First-principles data

Calculations on trigonal MgZn3Se4 (space group P3m1, no. 156) with DFT (PBEsol) (remark: doubtful: it includes the strain energy of another functional's geometry) yield a ΔHf of -0.78 eV per atom.

Calculations on trigonal TiSi3C4 (space group P3m1, no. 156) with SevenNet-0 (machine-learned potential) yield a minimum optical phonon frequency ω_min at the Γ point (imaginary modes negative) of 116.7 cm^-1.

Calculations on a sheet of HfZrSn2Te8 (+1.5% biaxial strain in its plane) with rSCAN yield a calculated band gap Eg of 0.00 eV.

Calculations on cubic KCdI3 (space group Pm-3m, no. 221) with PET-OMAD-S (machine-learned potential) yield an average volume per atom of 40.3 Å³/atom.

Calculations on orthorhombic bismuth vanadate (BiVO4) (space group Cmmm, no. 65) with PET-MAD-S 1.6 (machine-learned potential) (remark: without LO-TO splitting) yield a highest-frequency Γ mode without LO–TO splitting of 657 cm^-1. When BiVO4 (monoclinic scheelite (clinobisvanite), C2/c) is measured, the highest zone-centre phonon is 826 cm⁻¹ (powder, Raman spectroscopy).

With PBE+D3(BJ), we obtain for trigonal PdTeSe (space group P3m1, no. 156) a N(E) within ~0.2 eV of EF of 0.462 states/eV per atom.

With DFT (LDA), we obtain for monoclinic MgHg3Zn4S8 (space group Pm, no. 6) (+2.25% uniaxial strain along [100], other dimensions held) a calculated band gap Eg of 0.46 eV.

With GFN1-xTB (tight binding), we obtain for W4S7Te (space group P3m1) (-3% uniaxial strain along [11-20]) a strain energy per atom of 11.44 meV atom⁻¹ and a σ_uniaxial (tensile > 0) of -7.376 GPa.

With MACE-MPA-0+D3(BJ) (machine-learned potential), we obtain for rhombohedral PbHgTe2 (space group R3m, no. 160) (+3.6% biaxial strain in the (0001) plane) a strain energy per atom of 12.51 meV atom⁻¹ and a mean in-plane normal stress in the tension-positive convention of 1.384 GPa.

Calculations on rhombohedral MgFeO3 (space group R-3, no. 148) (+1% uniaxial strain along [0001]) with PET-OMat-S (machine-learned potential) yield a strain energy per atom of 0.591 meV atom⁻¹ and a σ_uniaxial (tensile > 0) of 1.791 GPa.

With DFT (PBE), we obtain for orthorhombic Lu3NbO7 (space group Cmcm, no. 63) a mass per unit volume of 8.783 g/cm3, a ⟨dNN⟩ of 2.067 Å, a lattice parameter a of 10.37 Å, a b-axis lattice constant of 7.230 Å, a c-axis lattice parameter of 7.363 Å and a mean first-shell distance ⟨R⟩ for the Lu site of 2.301 Å.

With PET-OMat-S+D3(BJ) (machine-learned potential), we obtain for monoclinic HZO (HfZrO4) (space group Pc, no. 7) (-3% biaxial strain in the (001) plane) a strain energy per atom of 25.55 meV atom⁻¹ and a mean in-plane normal stress in the tension-positive convention of -11.70 GPa.